First-principles data

With evGW0, we obtain for ZnGa2GeN4 in I-42m, tetragonal a calculated Eg of 3.42 eV. Experimentally, ZnGa2GeN4 (alloy, P63mc) has a band gap of 3.02 eV.

With HSE06, we obtain for Ga2Si2O7 in C2/c, monoclinic a calculated Eg of 6.06 eV.

With r2SCAN, we obtain for Sr5Ag2O8 in Immm, orthorhombic a calculated Eg of 1.72 eV.

Calculations on CaGe2O5 in P-1 with r2SCANh yield a calculated Eg of 4.50 eV.

With HSE06, we obtain for Mg2GeO4 in Fd-3m, cubic a calculated Eg of 5.25 eV. As measured, Mg2GeO4 (spinel, Fd-3m) has an optical gap of 5.1 eV (film, spectroscopic ellipsometry).

Calculations on LuAuO2 in R-3m, rhombohedral with HSE06 yield a calculated Eg of 3.52 eV.

With QSGW, we obtain for Ba3Zr2O7 in I4/mmm, tetragonal a calculated Eg of 6.49 eV.

Calculations on PbMn2Cl6 in P-31m with r2SCAN+U+rVV10 yield a calculated Eg of 4.04 eV.

Calculations on Mg4CoCu3 in Pmm2, orthorhombic with r2SCAN yield a calculated Eg of 0.00 eV.

With HSE06, we obtain for PtTeBr2 in P-1, triclinic a calculated Eg of 1.18 eV.

Calculations on BaSr3Ti4O12 in P4/mmm, tetragonal with HSE06 yield a calculated Eg of 3.32 eV. In the lab, Ba0.25Sr0.75TiO3 (alloy, Pm-3m) shows a band gap of 3.4 eV (film, UV-vis spectrophotometry).

With r2SCAN, we obtain for KCuTiSe3 in P2_1/m, monoclinic a calculated Eg of 0.19 eV.

Calculations on Ag2ZnGeTe4 in I-4 with r2SCAN yield a calculated Eg of 0.41 eV.

Calculations on Gd2Zr2O7 in Fd-3m with r2SCAN yield a calculated Eg of 3.55 eV.

Calculations on Ruddlesden–Popper LiLaTiO4 with HSE06 yield a calculated Eg of 4.05 eV.

With an optimally tuned hybrid with spin-orbit coupling, we obtain for YScO3 in Pnma a calculated Eg of 7.10 eV. When YScO3 (phase not stated) is measured, the band gap is 5.8 eV (film, co-sputtered on Ge).

With HSE06, we obtain for K3SbS4 in I-43m, cubic a calculated Eg of 3.37 eV.

Calculations on Bi3RuO7 in C2221 with HSE06 yield a calculated Eg of 1.07 eV.

With HSE06, we obtain for ordered CdTe0.2S0.8 in I-4m2, tetragonal a calculated Eg of 1.38 eV. In the lab, CdTe0.2S0.8 (alloy) shows an optical gap of 2.0 eV (film, direct allowed transition, Tauc plot).

Calculations on hafnon (HfSiO4) with r2SCANh yield a calculated Eg of 6.98 eV. Measurements on HfSiO4 (amorphous) find a band gap of 6.0 eV.

With HSE06, we obtain for Sr2La2MgTi3O12 in P1, triclinic a calculated Eg of 3.79 eV.

With r2SCAN+rVV10, we obtain for PrBiSe2 in R-3m (remark: 4f levels left out) a calculated Eg of 0.00 eV.

Calculations on SrHg3 in P6_3/mmc, hexagonal with r2SCAN yield a calculated Eg of 0.00 eV.

With r2SCAN+D4, we obtain for wurtzite-stannite Cu2CdGeS4 a calculated Eg of 0.84 eV. Experiment gives it a band gap of 2.05 eV (orthorhombic).